According to PET-OMAD-S+D3(BJ) (machine-learned potential), MgGaInO₄ (R3m) (+0.8% biaxial strain in the (0001) plane) has a volume per atom of 12 Å3/atom. At the PET-OMat-S (machine-learned potential) level, NiCuRh₄Ru₆ (P3m1) shows a volume per atom of 14 Å3/atom. At the PET-OMAD-S (machine-learned potential) level, YSiGe (P6₃/mmc) shows a volume per atom of 20 Å3/atom. According to optB88-vdW, TaZrSTe₃ (P3m1) (-1.5% biaxial strain in the (0001) plane) has a volume per atom of 26 Å3/atom. At the PET-OMAD-S (machine-learned potential) level, Cs2Sr2PAs (P4mm) shows a volume per atom of 39 Å3/atom. In experiments on unstrained GaS (P63/mmc), the volume is 21.57 Å³/atom (diffraction). According to HSE06+D3, gallium(II) sulfide (R3̄m) (-2% biaxial strain in the (10-10) plane) has a volume per atom of 21 Å3/atom. According to rVV10, ordered Hf₀.₅Ti₀.₅Se₂ (Cm) has a volume per atom of 24 Å3/atom. At the TM level, Al₃N₂As (Cmc2₁) (+1.5% biaxial strain in the (001) plane) shows a volume per atom of 14 Å3/atom.